Simulation summary

hybrid DFT (HSE06) predicts that LiMgScTe3 (space group P6322) has a theoretical electronic band gap of 1.47 eV. hybrid DFT (HSE06) predicts that BAs (space group R3m) has a theoretical electronic band gap of 1.84 eV. In experiments on BAs (zincblende, F-43m), the band gap is 1.82 eV. hybrid DFT (HSE06) gives Ga3Te2S (space group C2/m, No. 12) a theoretical electronic band gap of 1.63 eV. hybrid DFT (HSE06) predicts that lanthanum uranium oxide (La2UO6) (space group Immm, No. 71) has a theoretical electronic band gap of 3.25 eV. DD-r2SCANH gives dysprosium oxysulfide (space group P63/mmc, No. 194) (remark: 4f levels left out) a theoretical electronic band gap of 4.60 eV. HSE06 with spin-orbit coupling gives B5C6N5 (space group Cm, No. 8) a theoretical electronic band gap of 0.00 eV. hybrid DFT (HSE06) gives gadolinium magnesium zirconium oxide (Gd2MgZrO6) (space group R3, No. 146) a theoretical electronic band gap of 6.11 eV. r2SCANh predicts that ReNb7Ta7RhO40 (space group P1, No. 1) has a theoretical electronic band gap of 2.28 eV. hybrid DFT (HSE06) gives InAgGeS4 (space group I-4, No. 82) a theoretical electronic band gap of 2.02 eV. r2SCAN+rVV10 predicts that cesium cadmium sulfide (Cs2Cd3S4) (space group P42/mcm, No. 132) has a theoretical electronic band gap of 2.16 eV. r2SCAN+rVV10 predicts that Ba5B3N6 (space group Im-3m, No. 229) has a theoretical electronic band gap of 0.00 eV. DFT (r2SCAN) predicts that dibarium trisilicate (space group P21, No. 4) has a theoretical electronic band gap of 5.20 eV. G0W0 with spin-orbit coupling predicts that Zn2SnSiAs4 (space group I-4) has a theoretical electronic band gap of 1.31 eV. hybrid DFT (HSE06) gives lithium metaborate (space group I-42d, No. 122) a theoretical electronic band gap of 9.21 eV. In the lab, LiBO2 (P21/c) shows an optical gap of 7.56 eV (vacuum-UV transmission cutoff). hybrid DFT (HSE06) gives Fe24TeS47 (space group Pm, No. 6) a theoretical electronic band gap of 2.16 eV. DFT (r2SCAN) gives the Ni-Pd-Pt compound Ni2Pd4Pt3 (space group I4/mmm, No. 139) a theoretical electronic band gap of 0.00 eV.